We ran vdW-DF-C09 on Ru substituting for Si in ZrNi2Si2 (I4/mmm) (1 in 10) (remark: doubtful: it includes the strain energy of another functional's geometry) and found that its ΔE_sub is 2.80 eV.
When Ba2Ga3Ge (P6/mmm, #191) is calculated with WC, the DOS near E_F (about ±0.4 eV) is 0.506 states/eV per atom and the alloy formation enthalpy from the P6/mmm parent compounds BaGa2 and BaGe2 is -52.61 meV atom⁻¹.
We ran r2SCAN on Br6Cs2W (Fm-3m, #225) and found that its lattice parameter along the a axis is 10.77 Å, its crystal density is 4.942 g/cm3, its average nearest-neighbor distance is 2.819 Å and its shortest interatomic distance d_min is 2.536 Å. Measurements on it find a = 10.733 Å (diffraction).
We ran r2SCAN on indium incorporated on the zinc sublattice in MgO4RhZn (Imma, #74) (substitution level 1/4) and found that its ΔE_sub is -0.80 eV.
When a (001)-oriented surface of CoPSe (P213, #198) (film thickness 11.0 Å) is calculated with r2SCAN, the ionization energy is 5.19 eV.
We ran LDA on arsenic incorporated on the germanium sublattice in scheelite-type GeHfO4 (25% As doping) and found that its calculated maximum bandgap in the neighbourhood of the Fermi energy is 2.131 eV and its calculated E_gap (HOMO-LUMO) is 0.148 eV.
When CrB-type GeSr is calculated with r2SCAN, the lattice parameter along the a axis is 4.829 Å, the lattice constant b is 11.36 Å and the cell parameter along the c axis is 4.203 Å. As measured, it has a = 4.808, b = 11.36, c = 4.169 Å (on the paper's own axes).
We ran PBEsol on a (11-20)-oriented surface of MoRu7 (P-6m2, #187) (film thickness 5.4 Å) and found that its calculated energy gap is 0.00 eV.
We ran WC on a (10-10)-oriented surface of GeNi (P6/mmm, #191) (film thickness 10.0 Å) and found that its work function Φ is 4.46 eV.
We ran r2SCAN on In substituting for Sc (5-fold site) in Sc2Te (I4/mmm) (1 in 20) and found that its lattice parameter along the a axis is 4.174 Å, its cell parameter along the c axis is 15.93 Å, its ⟨d_NN⟩ (dopant site, 5-fold coordination) is 3.163 Å and its relative change in volume per atom is 2.173 %.
When a (010)-oriented surface of GeSi5VW2 (Fmm2, #42) (film thickness 6.8 Å) is calculated with r2SCAN, the average nearest-neighbor distance is 2.491 Å, the film thickness measured between the outermost atomic centers is 4.744 Å and the shortest interatomic distance d_min is 2.466 Å.
We ran r2SCAN on ordered Ba3Sn0.5Ge0.5O (Fm-3m, #225) (remark: doubtful: the cell and its end members may not have kept one structure) and found that its alloy formation enthalpy from the Pm-3m parent compounds Ba3SnO and Ba3GeO is 2.887 meV atom⁻¹.
When vanadium incorporated on the gallium sublattice in D019 GaMn3 (P63/mmc, #194) (substitution level 1/6) is calculated with LDA (remark: not the ground state; doubtful), the DOS near E_F (about ±0.4 eV) is 1.239 states/eV per atom, the spin polarization around the Fermi energy is -14.70 %, the net μ_spin per cell is 53.98 μB and the largest on-site spin moment is 3.108 μB.
We ran r2SCAN on AgHg2Li3Se8Si2 (P1, #1) (remark: doubtful: it includes the strain energy of another functional's geometry) and found that its alloy formation enthalpy from the Pmn21 parent compounds Li2HgSiSe4 and Ag2HgSiSe4 is 0.001 meV atom⁻¹.
When In2Ga2BAs5 (Cm) is calculated with r2SCAN, the lattice parameter along the a axis is 13.25 Å, the lattice constant b is 3.983 Å and the cell parameter along the c axis is 9.835 Å.
When copper incorporated on the molybdenum sublattice in A15 Mo3Si (Pm-3n, #223) (substitution level 1/24) is calculated with rVV10 (remark: doubtful: it includes the strain energy of another functional's geometry), the ΔE_sub is 1.76 eV.
We ran PBEsol+D3(BJ) on a neutral Sb vacancy in Sr4Sb3 (I-43d) (28-atom cell, Sr-rich) (remark: doubtful: it includes the strain energy of another functional's geometry) and found that its E_form is -1.56 eV.
When neutral antisite zirconium on the platinum sublattice (site 2 of 4) in ordered Zr0.25Ti0.75PtSi (Pm, #6) (24-atom supercell) is calculated with r2SCAN, the average outward movement of the atoms coordinating the defect site is 0.036 Å and the maximum atomic displacement in the host lattice is 0.154 Å.
We ran HISS on the neutral oxygen self-interstitial in Dion–Jacobson layered perovskite BiCsNb2O7 (44-atom supercell) and found that its calculated maximum bandgap in the neighbourhood of the Fermi energy is 4.546 eV and its calculated E_gap (HOMO-LUMO) is 4.546 eV.
When AgPd2Zr (P4/mmm, #123) is calculated with vdW-DF-cx (remark: doubtful: it includes the strain energy of another functional's geometry), the formation energy is -0.52 eV per atom.
We ran PBEsol on a neutral vacant gallium site (site 1 of 4) in ordered MgGa4.5Al0.5 (P4/mmm, #123) (24-atom simulation cell, with respect to the elemental phases) and found that its E_form is 0.37 eV.
We ran evGW0@r2SCAN on neutral antisite strontium on the calcium sublattice in ordered Sr0.5Ca0.5TiO3 (I-42m, #121) (40-atom supercell) and found that its calculated maximum bandgap in the neighbourhood of the Fermi energy is 3.664 eV and its calculated E_gap (HOMO-LUMO) is 3.664 eV.
We ran HISS on C3Mg2 (C2/m, #12) and found that its calculated maximum bandgap in the neighbourhood of the Fermi energy is 2.653 eV and its calculated E_gap (HOMO-LUMO) is 2.653 eV.
When Cd substituting for Ga in Sc3RuGa2Al3 (P31m) (1 in 6) is calculated with r2SCAN, the DOS near E_F (about ±0.4 eV) is 0.549 states/eV per atom.
We ran rMS-RPBEl on Se8Sn2TaZr (P2/m, #10) and found that its DOS near E_F (about ±0.4 eV) is 0.241 states/eV per atom.
We ran r2SCAN+D3(BJ) on arsenic incorporated on the sulfur sublattice in ε-In2S3 (substitution level 1/18) and found that its ΔE_sub is 2.44 eV.
When germanium incorporated on the aluminum sublattice (next to 2 Al, 6 Co and 4 Ni) in AlCoNi (I41md, #109) (12.5% Ge doping) is calculated with PBEsol, the DOS near E_F (about ±0.4 eV) is 1.111 states/eV per atom, the spin polarization around the Fermi energy is -36.87 %, the net μ_spin per cell is 7.067 μB and the largest on-site spin moment is 0.955 μB.
We ran r2SCAN on a (0001)-oriented surface of La2PPd6 (R-3m, #166) (film thickness 5.7 Å) and found that its average nearest-neighbor distance is 2.470 Å, its film thickness measured between the outermost atomic centers is 3.043 Å and its shortest interatomic distance d_min is 2.339 Å.
When thallium incorporated on the aluminum sublattice in Al2GaY (P4/mmm, #123) (substitution level 1/16) is calculated with r2SCAN+rVV10, the DOS near E_F (about ±0.4 eV) is 0.325 states/eV per atom.
When As substituting for Si in CaRh2GaSi (I4mm) (1 in 5) is calculated with r2SCAN, the DOS near E_F (about ±0.4 eV) is 0.367 states/eV per atom.
When C9Ca9Se2Te (P-62m, #189) is calculated with r2SCAN, the harmonic average of the effective mass of holes over crystal directions is 0.584 m0, the median energy of optical transitions is 5.421 eV and the alloy formation enthalpy from the P-6m2 parent compounds Ca3SeC3 and Ca3TeC3 is 2.510 meV atom⁻¹.
When a (100)-oriented surface of Fe8Ir (I4/mmm, #139) (film thickness 8.5 Å) is calculated with PBEsol, the work function Φ is 4.10 eV.